Simulation summary

Compound  Space group  Case  Method  Remark  Result  observed
In2Se (diindium selenide)  P-3m1  -  r2SCAN meta-GGA  -  D(E) averaged from about 0.2 eV below to about 0.2 eV above EF 0.292 states/eV per atom; average electron speed at the Fermi level 9.167 10⁵ m/s  -
OsInO4  P21/c  -  r2SCAN meta-GGA  -  average Os-site bond length (6 nearest neighbors) 1.968 Å  -
NiB4  R-3m  -  r2SCAN meta-GGA  -  atomic volume 7.3 Å³/atom  -
HfCo4Ge3  I4/mmm  -  HSE06 hybrid DFT  doubtful: it relaxed to a cell whose proportions differ from the given one's by over 8%  atomic volume 13.0 Å³/atom  -
USi3 (uranium trisilicide)  Pm-3m  (001) in-plane biaxial strain of +1.5%  HSE06 hybrid DFT  doubtful: the cells may be in different spin or electronic states, so their differences needn't come from the stated change  lowest zone-center optical phonon frequency (negative if imaginary) 179.8 cm-1  -
Ta4NbFe  C2/m  -  HSE06 hybrid DFT  -  magnetic moment 0.16 μB/atom  -
Na2SiMoN4  I-4  -  DFT-LDA  -  calculated minimum direct energy gap 2.579 eV  -
VWNbS6  Cm  -  rev-vdW-DF2  -  average W-site bond length (6 nearest neighbors) 2.423 Å  -
Cu4In3Sn3Sb2  R3m  constrained to the Au4In3Sn3Sb2 lattice  r2SCAN meta-GGA  -  average nearest-neighbor distance 2.858 Å; average Cu-site bond length (8 nearest neighbors) 2.905 Å  -
SrPtGa2Si  I4mm  at 10 GPa  SCAN  -  D(E) averaged from about 0.2 eV below to about 0.2 eV above EF 0.351 states/eV per atom  -
KYCoCl6  P312  -  PET-OMat-S (machine-learned potential)  -  atomic volume 29.8 Å³/atom  -
Ta4FeP  P4/mcc  (001) in-plane biaxial strain of -2.4%  vdW-DF-cx  -  D(E) averaged from about 0.4 eV below to about 0.4 eV above EF 0.830 states/eV per atom  -
Fe3CoPdNi  P4mm  -  DFT (PBEsol)  -  formation energy 0.06 eV/atom  -
C6H8N10O10  P-1  (001) plane strained biaxially by +1%, remaining dimensions unchanged  HSE06+D3  -  calculated bandgap energy 3.60 eV  -
CrP2Se6  R3  (0001) in-plane biaxial strain of -3%  HSE06 hybrid DFT  -  highest spin moment of any atom 3.083 μ_B  -
ZrCuAl  P-62m  -  PET-OMAD-S (machine-learned potential)  -  lowest zone-center optical phonon frequency (negative if imaginary) 139.1 cm-1  -
AgAu2In  Cmc21  -  HSE06 hybrid DFT  -  formation energy -0.09 eV/atom  -
HfZrZn12In2  I4/mmm  constrained to the HfZrPd12In2 lattice  MACE-MPA-0 (machine-learned potential)  -  isotropic shear modulus μ (Hill approximation) 17.53 GPa; Hill Young's modulus EH 49.38 GPa; elastic constant C11 169.1 GPa; elastic constant C12 60.29 GPa; elastic constant C13 69.02 GPa; elastic constant C33 98.94 GPa  -
V7Co  I4/mmm  -  MACE-MPA-0 (machine-learned potential)  -  isotropic shear modulus μ (Hill approximation) 54.28 GPa; Hill Young's modulus EH 149.7 GPa; elastic constant C11 273.1 GPa; elastic constant C12 185.1 GPa; elastic constant C13 157.6 GPa; elastic constant C33 298.3 GPa  -
EuSi2 (europium disilicide)  I41/amd  -  HISS  -  calculated bandgap energy 0.00 eV  -
α-zinc pyrovanadate  C2/c  -  r2SCAN meta-GGA  -  hole eff. mass (directional harmonic avg.) 2.112 m₀  -
anatase-type zirconium(IV) oxide  -  -  DFT (PBEsol)  -  atomic volume 14.2 Å³/atom  ZrO2 (P21/c): volume = 11.73 Å³/atom (298 K, diffraction)
Ca2CoNi3  C2/m  -  HSE06 hybrid DFT  doubtful: the cell isn't fully relaxed  magnetic moment 0.23 μB/atom  -
C4H16Cl6N2Pt  Immm  -2.4% [100] uniaxial strain  r2SCAN+rVV10  -  calculated bandgap energy 2.37 eV  -
Cs4BiAsO5  Cm  -  DFT (PBEsol)  -  median of the energy distribution of optical transitions 7.387 eV  -
Co3CuAg4  P3m1  -  r2SCAN+rVV10  -  D(E) averaged from about 0.2 eV below to about 0.2 eV above EF 0.546 states/eV per atom; electron spin polarization in an energy window around EF -51.35 %; highest spin moment of any atom 2.099 μ_B  -
GaBN2  P-6m2  -  PET-OMat-S (machine-learned potential)  doubtful: it includes the strain energy of another functional's geometry  formation energy 0.11 eV/atom  -
MgHg2Cd2Te5  R3m  -  DFT (PBEsol)  -  formation energy -0.36 eV/atom  -
MgGeO3 (magnesium metagermanate)  P21/m  -  r2SCAN+D3(BJ)  -  calculated bandgap energy 3.84 eV  MgGeO3 (Pbca): optical gap = 5.68 eV (polycrystal, 295 K, diffuse reflectance)
CsMg3ZnBiAs2  Pmm2  -  r2SCAN meta-GGA  -  atomic volume 28.3 Å³/atom  -
CSi7  I-42m  -  HSE06@PBE  -  calculated bandgap energy 0.97 eV  -
Ag2SnSbSe4  P2/m  (001) plane strained biaxially by -3.6%, remaining dimensions unchanged  PET-MAD-S 1.6 (machine-learned potential)  -  E_strain 27.07 meV atom⁻¹; half-trace of the in-plane stress tensor (compression negative) -5.537 GPa  -